Simulation summary

compound	space group	system	observed	functional	calculated smallest direct gap [eV]
In5P3As2	R3m	-	In5P3As2 (alloy, F-43m): band gap 0.93 eV (film, 4 K, photoluminescence)	MN15-L	0.731
rhombohedral Pb7S3Se4	R3m, no. 160	-	-	HSE06 hybrid DFT	0.786
rhombohedral cesium hexafluoroaurate(V) (CsAuF6)	R-3, no. 148	biaxially strained by -1% in the (10-10) plane	-	HSE06 hybrid DFT	4.525
rhombohedral SrBaNBr	R-3m, no. 166	-	-	DD-PBE0	2.859
monoclinic NaTaOCl4	C2, no. 5	(100) in-plane biaxial strain of -2.4%, no out-of-plane cell relaxation	-	DD-RSH-CAM	5.178
tetragonal Rb2PtH4	I4/mmm, no. 139	-	-	DD-PBE0	5.234
orthorhombic TiSi4C5	Imm2, no. 44	-	-	DD-r2SCANH	2.173
monoclinic BeHgS2	Cm, no. 8	-	-	GGA-PBEsol	1.115
rhombohedral LiAgPb2Br6	R3, no. 146	-	-	SCAN	3.201
Ga3BN3P	P3m1	-	-	HSE06 hybrid DFT	1.420
CaSc2TiO6	R3	-	-	HSE12	5.768
cubic Cs2NaAlF6	Fm-3m, no. 225	-	-	HSE06 hybrid DFT	9.056